| formula | symmetry | system | functional | remark | result | experimental value |
|---|---|---|---|---|---|---|
| NaYSeTe | R3m | - | LDA | - | lowest optical phonon at the zone centre (negative if imaginary) 110.3 cm⁻¹ | - |
| NbW | Fd-3m | -2% uniaxial strain along [001] | HSE06 | without LO-TO splitting | highest zone-center phonon 263 cm-1 | - |
| ScZr<sub>2</sub>Mg | I-4m2 | - | optPBE-vdW | - | volume 22.7 Å³/atom | - |
| Ga4Sn2TeS | I-4 | - | PBEsol | - | lowest optical phonon at the zone centre (negative if imaginary) 48.16 cm⁻¹ | - |
| Cd5HgO6 | C2/m | - | HSE06 | - | volume 13.2 Å³/atom | - |
| NaLiIn2Te4 | I-4 | - | PBEsol | - | static dielectric constant 9.6 | - |
| La<sub>2</sub>Ag<sub>2</sub>O<sub>5</sub> | C2/m | under biaxial strain of -4.5% in the (100) plane, other dimensions fixed | HSE06 | - | theoretical band gap 0.00 eV | - |
| Ti<sub>4</sub>ZrC<sub>4</sub> | I4/m | - | PBEsol | without LO-TO splitting | highest zone-center phonon 643 cm-1 | - |
| Ag<sub>2</sub>ZnSnS<sub>2</sub>Te<sub>2</sub> | Fmm2 | - | PET-OMAD-S (machine-learned potential) | - | bulk modulus 52 GPa | - |
| Ir4Tl4AlB | C2/m | - | r2SCAN | without LO-TO splitting | highest zone-center phonon 649 cm-1 | - |
| B3 CaSe | - | - | PBEsol+D3(BJ) | - | volume 33.4 Å³/atom | - |
| Zr<sub>2</sub>TaMo<sub>3</sub> | P2/m | - | SevenNet-0 (machine-learned potential) | without LO-TO splitting | highest zone-center phonon 201 cm-1 | - |
| HfAu<sub>2</sub> | I4/mmm | - | BEEF-vdW | - | theoretical band gap 0.00 eV | - |
| Li<sub>2</sub>BaSbP | I4mm | - | SOGGA11-X | - | theoretical band gap 2.00 eV | - |
| ScAu<sub>2</sub>Sn | P4/mmm | - | SCAN | - | volume 19.1 Å³/atom | - |
| ZrNbV<sub>4</sub> | F-43m | uniaxial strain ∥ [111]: -0.5% | r2SCAN | - | density of states within about 0.2 eV of the Fermi level 1.812 states/eV per atom; energy relative to the unstrained cell -0.016 meV/atom; uniaxial stress, positive in tension 0.036 GPa | - |
| RhPt | P4/nmm | - | PBEsol | - | volume 14.3 Å³/atom | - |
| RbKHgTe | F-43m | - | r2SCAN | - | theoretical smallest direct gap 2.273 eV | - |
| cubic Ca<sub>2</sub>Sn | - | - | r2SCAN | - | lattice constant a 7.553 Å; density 3.066 g/cm³; mean distance to the nearest neighbour 3.270 Å; shortest distance from Ca to its first shell of neighbours 3.270 Å; longest distance from Ca to its first shell of neighbours 3.270 Å | Ca2Sn (Pnma): density = 3.47 g/cm³ (single crystal, 273 K) |
| Fe<sub>2</sub>CrCSn | P4/mmm | uniaxial strain ∥ [001]: -3% | mBEEF | - | density of states within about 0.2 eV of the Fermi level 0.759 states/eV per atom; spin polarisation near the Fermi level -29.01 %; largest spin moment on one atom 2.035 μB; energy relative to the unstrained cell 6.087 meV/atom; uniaxial stress, positive in tension -2.326 GPa | - |
| MgAg<sub>2</sub>SnSe<sub>4</sub> | I-42m | - | PET-OMAD-S (machine-learned potential) | - | formation energy -0.44 eV/atom | - |
| RbCdSbBr5Cl | P1 | - | PET-OMat-S+D3(BJ) (machine-learned potential) | - | transverse speed of sound in a polycrystal 1.078 km/s; elastic Debye temperature 109.2 K | - |
| BaSrMnWO6 | F-43m | - | MACE-MPA-0 (machine-learned potential) | - | highest zone-centre vibration of the computed cell 792.6 cm⁻¹ | - |
| LiCdSb | P6<sub>3</sub>mc | - | r2SCAN | - | mean lattice thermal conductivity at 300 K 1.973 W/(m K); lattice thermal conductivity across the c axis at 300 K 1.829 W/(m K); lattice thermal conductivity along the c axis at 300 K 2.259 W/(m K); mean lattice thermal conductivity at 300 K with a single isotope of each element 1.984 W/(m K) | LiCdSb (F-43m): thermal conductivity = 3.2 W/(m K) (polycrystal, 303 K, less the electrons' part, laser flash) |